Simulation summary

yttrium copper selenide (YCuSe2) (C2/m, #12) | r2SCAN shifted to the HSE06 gap | RI (long-wavelength limit) 2.79 | ε_∞ 7.78 | n at 589 nm 3.19 | birefringence in the long-wavelength limit 0.070 | refractive-index anisotropy at 589 nm 0.199 | direct optical absorption onset E_onset at 1 μm⁻¹ 2.52 eV
EuCa2SbO6 (Pc, #7) | r2SCAN shifted to the HSE06 gap | RI (long-wavelength limit) 1.86 | ε_∞ 3.48 | n at 589 nm 1.91 | birefringence in the long-wavelength limit 0.039 | refractive-index anisotropy at 589 nm 0.050 | Abbe value 21
Pb(BF4)2 (C2/m) | r2SCAN shifted to the HSE06 gap | RI (long-wavelength limit) 1.51 | ε_∞ 2.29 | n at 589 nm 1.52 | birefringence in the long-wavelength limit 0.011 | refractive-index anisotropy at 589 nm 0.011 | Abbe value 75
Co(NH3)6(SeCN)Cl2 (C2/m, #12) | r2SCAN+rVV10 shifted to the HSE06 gap | RI (long-wavelength limit) 1.74 | ε_∞ 3.01 | n at 589 nm 1.77 | birefringence in the long-wavelength limit 0.153 | refractive-index anisotropy at 589 nm 0.169 | Abbe value 33
post-perovskite NaZnF3 (Cmcm) | r2SCAN shifted to the HSE06 gap | RI (long-wavelength limit) 1.45 | ε_∞ 2.09 | n at 589 nm 1.45 | birefringence in the long-wavelength limit 0.013 | refractive-index anisotropy at 589 nm 0.013 | Abbe value 94; vs experiment: NaZnF3 (Pnma): refractive index = 1.44 (powder, at 589 nm, grain immersion in white light)
Sr5Sb2OS (P4/mmm, #123) | r2SCAN+rVV10 shifted to the HSE06 gap | RI (long-wavelength limit) 2.54 | ε_∞ 6.47 | n at 589 nm 2.92 | birefringence in the long-wavelength limit 0.023 | refractive-index anisotropy at 589 nm 0.025 | direct optical absorption onset E_onset at 1 μm⁻¹ 1.63 eV
thallium plutonium oxide (TlPu2O6) (P-31m, #162) | r2SCAN shifted to the HSE06 gap | RI (long-wavelength limit) 2.65 | ε_∞ 7.03 | n at 589 nm 3.63 | birefringence in the long-wavelength limit 0.648 | refractive-index anisotropy at 589 nm 1.474 | direct optical absorption onset E_onset at 1 μm⁻¹ 1.98 eV
C14H8O3 (C2/c, #15) | r2SCAN+rVV10 shifted to the HSE06 gap | RI (long-wavelength limit) 1.97 | ε_∞ 3.88 | n at 589 nm 2.12 | birefringence in the long-wavelength limit 0.651 | refractive-index anisotropy at 589 nm 0.900 | Abbe value 5.7